First-principles data

Ba₂H₂O₂ClBr (P3m1) / r2SCAN meta-GGA / ε(0): 7
BaSe3 (Cmcm) / PET-OMat-S+D3(BJ) (machine-learned potential) / lowest optical phonon frequency at Γ (imaginary shown as negative): 39.97 cm^-1 / orientation-averaged phonon thermal conductivity at 300 K: 0.627 W/m-K / mean phonon thermal conductivity κph at 300 K, excluding phonon-isotope scattering: 0.627 W/m-K [experimental value: BaSe3 (P-421m): thermal conductivity = 1.07 W/(m K) (polycrystal, 295 K, total thermal conductivity of a semiconductor)]
Ir₂PtNiAl₂ (P4mm) / r2SCAN meta-GGA / lowest optical phonon frequency at Γ (imaginary shown as negative): 85.25 cm^-1
In₃Al₃PSb₅ (P3m1) / DFT-LDA / E_form: -0.1 eV atom⁻¹
W₂RuNi (Pmm2) / DFT (PBEsol) / density of electronic states g(E) within roughly 0.2 eV on either side of the Fermi level: 0.894 states/eV per atom / mean carrier speed at the Fermi energy: 3.571 10⁵ m/s
GaAlP₂ (R3m), ε_biax = +1.5% in the (0001) plane / N12 / mean atomic volume: 20 A^3/atom
BeZnSnPbAs₄ (I4̄) / BEEF-vdW / mean atomic volume: 26 A^3/atom
ZrPt₂S₅Se (Cm) / r2SCAN+rVV10 / directional harmonic mean hole mass ⟨1/mh*⟩⁻¹: 0.364 m_e